Task: estimate the HSE06 result for Ca₃TeO₆ (Ia-3).
Answer: calculated bandgap energy 3.44 eV

Task: estimate the r2SCAN result for Y5IrTe4 (C2/m) (remark: the magnetic order is undecided).
Answer: highest magnetic moment on any atom 0.09 μB, volume magnetization μ0M 0.05 T and absolute value of the spin polarization at EF 15 %

Q: What does r2SCAN+rVV10 give for PbWTe₃ (P-1)?
A: The elongation of the equilibrium crystal habit is 1.16, the flatness of the Wulff construction is 2.6, the fraction of the Wulff shape covered by the predominant {hkl} family is 60 %, the area-weighted mean surface energy from the Wulff construction is 0.31 J/m^2 and the energy of formation of a 5 nm nanocrystal is -0.138 eV per atom.

Q: What does r2SCAN+rVV10 give for Cs₂AuH₂ (I4/mmm)?
A: The elastic shear modulus is 3 GPa and the elastic modulus is 8 GPa.

Q: What does r2SCAN+U give for MnTiO₄ (P-42₁m) (element: O)?
A: The O vacancy formation energy E_vac at the surface is -0.26 eV.

Q: What does r2SCAN, for its lowest face give for Nb?
A: The surface energy is 2.21 J/m^2 and the work function Φ is 4.58 eV.
In the lab, it shows a work function of 3.99 eV (bcc, thermionic).

Q: What does HSE06 give for C (Immm)?
A: The calculated bandgap energy is 1.36 eV.
As measured, C (phase not stated) has a band gap of 5.47 eV (300 K).

Q: What does r2SCAN give for K6Li5TlBa5Zn6GeF36 (Cm)?
A: The formation energy from the elements is -3.16 eV per atom.

Q: What does r2SCAN, against HSE06's band edges give for a Be atom occupying an Al lattice site in InAlS₃ (P6₁)?
A: The defect acceptor level above the valence band edge is 0.93 eV, the ionisation energy of the defect's deepest level with respect to the closer band edge is 0.93 eV, the acceptor PL peak energy is 1.24 eV and the classical carrier capture barrier ΔEb is 0.60 eV.

Q: What does r2SCAN give for KAlSi (P6₃/mmc)?
A: The density is 1.84 g cm⁻³, the decomposition energy (negative if stable) is 47 meV per atom and the atomization energy per atom is 3.14 eV per atom.

Task: estimate the r2SCAN+rVV10, with faces that a learned potential relaxed and DFT didn't result for Ti6Ga2C3Bi2 (P-3m1).
Answer: formation energy of a 5 nm nanoparticle from MLIP-relaxed slabs (no DFT relaxation) -0.614 eV per atom

Q: What does r2SCAN+rVV10 give for Mg8MoCd7Sn16As32 (P-4)?
A: The elastic shear modulus is 24 GPa and the elastic modulus is 64 GPa.

Q: What does r2SCAN give for CoPd (P4/nmm)?
A: The highest magnetic moment on any atom is 2.09 μB, the volume magnetization μ0M is 1.00 T, the absolute value of the spin polarization at EF is 57 % and the ferromagnetic stabilization energy relative to the lowest competing magnetic order is 17 meV per magnetic atom.
Measurements on CoPd (alloy, Fm-3m) find an ordered moment of 2 μB (for Co, neutron diffuse scattering) and a saturation moment per atom of 1.165 μB (magnetic induction).

Q: What does HSE06 give for B2SeS (P-1)?
A: The calculated minimum direct band gap is 3.75 eV, the calculated energy gap including spin-orbit interaction is 3.53 eV, the density is 3.10 g cm⁻³ and the decomposition energy (negative if stable) is 6 meV per atom.

Q: What does r2SCAN+rVV10 give for Mg2Hf3Se8 (P213)?
A: The V/N is 25.3 Å³/atom.

Task: estimate the r2SCAN+rVV10 result for AlOF(101) (Pnma).
Answer: semilocal IP 10.10 eV and electron affinity at the semilocal level 3.76 eV